Computed values

Calculations on MnFe5CoNi (Immm) (+1.5% biaxial strain parallel to (001)) with DFT-PBEsol yield an electronic DOS in a window of about ±0.2 eV centered on the Fermi energy of 1.157 states/eV per atom, a spin polarization near the Fermi level of -6.76 %, a largest atomic spin magnetic moment of 2.433 μ_B and a mean in-plane normal stress in the tension-positive convention of 3.442 GPa.

With PBEsol+DMFT, we obtain for Fe6NiGe (P4/mmm) a long-time d-shell moment in the paramagnet (maximum over sites) of 2.087 μ_B and a largest unscreened (instantaneous) d-shell local moment of 2.455 μ_B.

Calculations on CN6O (Pnma) (at 2 GPa) with rev-vdW-DF2 yield a cell volume per atom of 11.7 A^3/atom. Experiment gives CN6O (Pnma) at ambient pressure a volume of 13.58 Å³/atom (150 K, diffraction).

With DFT-PBEsol, we obtain for PtAg6 (I4/mmm) a formation enthalpy of 0.01 eV/atom.

Calculations on β-MoSi2 (P6222) with TPSS yield a cell volume per atom of 13.3 A^3/atom. When MoSi2 (I4/mmm) is measured, the volume is 13.42 Å³/atom (diffraction).

With DFT-r2SCAN, we obtain for WMnFeZn (F-43m) a total magnetic moment per atom of 1.26 μB per atom.

With rev-vdW-DF2, we obtain for a 2D sheet of H2CoO2 (↑↑↓ spin order) an electronic DOS in a window of about ±0.4 eV centered on the Fermi energy of 0.687 states/eV per atom, a spin polarization near the Fermi level of -25.84 %, a largest atomic spin magnetic moment of 2.512 μ_B and an energy relative to the state initialized with parallel spins of 39.22 meV per Co atom.

With DFT-PBEsol, we obtain for CoNi2Cu5 (C2/m) a total magnetic moment per atom of 0.29 μB per atom.

Calculations on W (Pm-3n) (-1.5% uniaxial strain along [110]) with LAK (remark: doubtful) yield an electronic DOS in a window of about ±0.2 eV centered on the Fermi energy of 0.289 states/eV per atom.

With DFT-PBEsol, we obtain for In4NP3 (P3m1) an elastic modulus C44 of 26.45 GPa, a VRH Poisson's ratio of 0.318, an empirically estimated Vickers hardness of 4.620 GPa, a polycrystalline P-wave velocity of 4.712 km s⁻¹, a v_t (polycrystal) of 2.434 km s⁻¹ and a Debye temperature derived from elastic moduli of 286.3 K.

Calculations on ordered TaMoS3.5Te0.5 (P3m1) with vdW-DF-C09 yield an electronic DOS in a window of about ±0.4 eV centered on the Fermi energy of 0.362 states/eV per atom.

Calculations on Fe5Si (Cmmm) with PET-OMat-S (machine-learned potential) yield a formation enthalpy of -0.18 eV/atom.

Calculations on TiCu2Ga5 (I4/mmm) (-1% biaxial strain parallel to (001)) with DFT-r2SCAN yield an ε_⊥ (normal to the (001) plane) of 1.069 %.

With DFT-PBEsol, we obtain for MnFeAu4Pd3 (P-1) (P-1 order with 67% unlike pairs) a cell volume per atom of 15.3 A^3/atom.

Calculations on UAuC2 (P4/nmm) with PBEsol+SOC yield a computed electronic band gap of 0.00 eV.

With HSEsol+SOC, we obtain for Au7Ni2 (P-31m) (uniaxial strain ∥ [1-100]: -1.5%) a computed electronic band gap of 0.00 eV.